DFT results

| compound | symmetry | case | method | result | experiment |
|---|---|---|---|---|---|
| Sn3Ge12Pb | No. 156 | ε_[11-20] = -0.5%, uniaxial | r²SCAN | lattice constant a 4.189 Å; lattice constant c 27.56 Å; density 5.710 g/cm³; mean distance to the nearest neighbour 2.524 Å; shortest distance from Pb to its first shell of neighbours 2.646 Å; longest distance from Pb to its first shell of neighbours 2.701 Å | - |
| Ba2Bi2O5 | No. 14 | - | r²SCAN | lattice constant a 7.416 Å; lattice constant b 7.543 Å; lattice constant c 6.169 Å; density 7.567 g/cm³; mean distance to the nearest neighbour 2.212 Å; β of the conventional cell 100.6 ° | a = 7.341, b = 7.579, c = 6.072 Å (synchrotron X-ray and neutron powder diffraction, on the paper's own axes) |
| As2O3 | No. 160 | ε_[1-100] = -3%, uniaxial | HSE06+D3 | lattice constant a 5.198 Å; density 3.594 g/cm³; mean distance to the nearest neighbour 1.785 Å; shortest distance from As to its first shell of neighbours 1.780 Å; longest distance from As to its first shell of neighbours 1.794 Å; mean transverse strain 1.024 % | unstrained As2O3 (arsenolite (cubic), Fd-3m): density 3.865 g/cm³ (298 K) |
| VTe2 | No. 160 | under an applied pressure of 0.5 GPa | rev-vdW-DF2 | lattice constant a 3.588 Å; lattice constant c 19.84 Å; density 6.893 g/cm³; mean distance to the nearest neighbour 2.696 Å; shortest distance from Te to its first shell of neighbours 2.693 Å; longest distance from Te to its first shell of neighbours 2.702 Å | - |
| Al7P4Sb3 | No. 146 | - | HSE | lattice constant a 10.77 Å; lattice constant c 9.975 Å; density 3.374 g/cm³; mean distance to the nearest neighbour 2.437 Å; shortest distance from Sb to its first shell of neighbours 2.624 Å; longest distance from Sb to its first shell of neighbours 2.653 Å | - |
| P4SeO7 | No. 2 | - | rev-vdW-DF2 | lattice constant a 6.715 Å; lattice constant b 7.147 Å; lattice constant c 8.163 Å; density 2.784 g/cm³; mean distance to the nearest neighbour 1.631 Å | - |
| NdPt2SiGe | I4mm | - | GGA-PBEsol | lattice constant a 4.189 Å; lattice constant c 10.19 Å; density 11.80 g/cm³; mean distance to the nearest neighbour 2.577 Å; shortest distance from Si to its first shell of neighbours 2.426 Å; longest distance from Si to its first shell of neighbours 2.427 Å | - |
| NaCl | No. 160 | - | r²SCAN | lattice constant a 4.407 Å; lattice constant c 41.42 Å; density 1.672 g/cm³; mean distance to the nearest neighbour 2.661 Å; shortest distance from Cl to its first shell of neighbours 2.654 Å; longest distance from Cl to its first shell of neighbours 2.681 Å | NaCl (halite, Fm-3m): density 2.17 g/cm³ (from specific gravity) |
| MgIr2Ga2 | No. 127 | - | r²SCAN | lattice constant a 7.236 Å; lattice constant c 2.881 Å; density 12.07 g/cm³; mean distance to the nearest neighbour 2.584 Å | - |
| Ir7Ni3 | No. 12 | under biaxial strain of +1.5% in the (001) plane | GGA-PBEsol | lattice constant a 13.72 Å; lattice constant b 3.806 Å; lattice constant c 5.246 Å; density 18.91 g/cm³; mean distance to the nearest neighbour 2.608 Å; shortest distance from Ir to its first shell of neighbours 2.603 Å | - |
| MnGa2Al6 | P-62c | - | r²SCAN | lattice constant a 7.091 Å; lattice constant c 6.291 Å; density 4.319 g/cm³; mean distance to the nearest neighbour 2.559 Å | - |
| Hf5Al2N3 | No. 166 | - | r²SCAN | lattice constant a 3.175 Å; lattice constant c 50.86 Å; density 11.09 g/cm³; mean distance to the nearest neighbour 2.380 Å; shortest distance from Hf to its first shell of neighbours 2.234 Å; longest distance from Hf to its first shell of neighbours 2.281 Å | - |
| RuO4 | C2/c | at 1.5 GPa | r2SCAN+D3(BJ) | lattice constant a 8.937 Å; lattice constant b 4.197 Å; lattice constant c 8.083 Å; density 4.048 g/cm³; mean distance to the nearest neighbour 1.687 Å; shortest distance from O to its first shell of neighbours 1.687 Å | RuO4 (monoclinic, C2/c) at ambient pressure: density 3.29 g/cm³ (relative density) |
| Ni7Sn | No. 225 | under an applied pressure of 1.5 GPa | GGA-PBEsol | lattice constant a 7.140 Å; density 9.665 g/cm³; mean distance to the nearest neighbour 2.524 Å; shortest distance from Sn to its first shell of neighbours 2.524 Å; longest distance from Sn to its first shell of neighbours 2.524 Å; change in volume -0.721 % | - |
| GeTiO3 | No. 99 | under an applied pressure of 12 GPa | HSE | lattice constant a 3.703 Å; lattice constant c 4.058 Å; density 5.028 g/cm³; mean distance to the nearest neighbour 1.884 Å; shortest distance from Ti to its first shell of neighbours 1.699 Å; longest distance from Ti to its first shell of neighbours 1.699 Å | - |
| Sc2Ni2Zn | No. 71 | - | r²SCAN | lattice constant a 4.080 Å; lattice constant b 5.151 Å; lattice constant c 7.472 Å; density 5.767 g/cm³; mean distance to the nearest neighbour 2.481 Å; shortest distance from Ni to its first shell of neighbours 2.348 Å | - |
| BaPdZn3 | No. 221 | - | r²SCAN | lattice constant a 4.891 Å; density 6.243 g/cm³; mean distance to the nearest neighbour 2.648 Å; shortest distance from Zn to its first shell of neighbours 2.446 Å; longest distance from Zn to its first shell of neighbours 2.446 Å | - |
| Mg3Hg4Se2Te5 | R3m | +1.6% uniaxial strain along [0001] | HSE | lattice constant a 4.505 Å; lattice constant c 78.31 Å; density 6.049 g/cm³; mean distance to the nearest neighbour 2.744 Å; shortest distance from Te to its first shell of neighbours 2.781 Å; longest distance from Te to its first shell of neighbours 2.855 Å | - |
| Ta5NbMo6 | No. 71 | under biaxial strain of -4.5% in the (100) plane | r²SCAN | lattice constant a 4.785 Å; lattice constant b 6.151 Å; lattice constant c 13.02 Å; density 13.63 g/cm³; mean distance to the nearest neighbour 2.657 Å; shortest distance from Mo to its first shell of neighbours 2.654 Å | - |
| HfTiSi4 | No. 22 | under biaxial strain of +1.2% in the (001) plane | r²SCAN | lattice constant a 4.971 Å; lattice constant b 8.523 Å; lattice constant c 8.693 Å; density 6.108 g/cm³; mean distance to the nearest neighbour 2.584 Å; shortest distance from Si to its first shell of neighbours 2.564 Å | - |
| dimorphite (As4S3) | Pnma | -0.5% biaxial strain in the (001) plane | HSE06+D3 | lattice constant a 9.306 Å; lattice constant b 8.115 Å; lattice constant c 10.66 Å; density 3.266 g/cm³; mean distance to the nearest neighbour 2.213 Å; shortest distance from S to its first shell of neighbours 2.209 Å | As4S3 (Pnma): a = 9.12, b = 7.99, c = 10.1 Å (diffraction, on the paper's own axes); unstrained As4S3 (α-dimorphite, Pnma): density 3.57 g/cm³ (X-ray density, X-ray diffraction) |
| ZrVF6 | I4/mmm | - | r²SCAN | lattice constant a 5.759 Å; lattice constant c 8.142 Å; density 3.150 g/cm³; mean distance to the nearest neighbour 2.023 Å | - |
| Sn3Ge2Si3 | No. 156 | - | r²SCAN | lattice constant a 4.146 Å; lattice constant c 13.94 Å; density 4.688 g/cm³; mean distance to the nearest neighbour 2.512 Å; shortest distance from Sn to its first shell of neighbours 2.565 Å; longest distance from Sn to its first shell of neighbours 2.724 Å | - |
| Ba2GaO3Br | No. 129 | under an applied pressure of 6 GPa | HSE | lattice constant a 3.968 Å; lattice constant c 15.31 Å; density 6.509 g/cm³; mean distance to the nearest neighbour 2.306 Å; shortest distance from Ba to its first shell of neighbours 2.607 Å; longest distance from Ba to its first shell of neighbours 2.820 Å | - |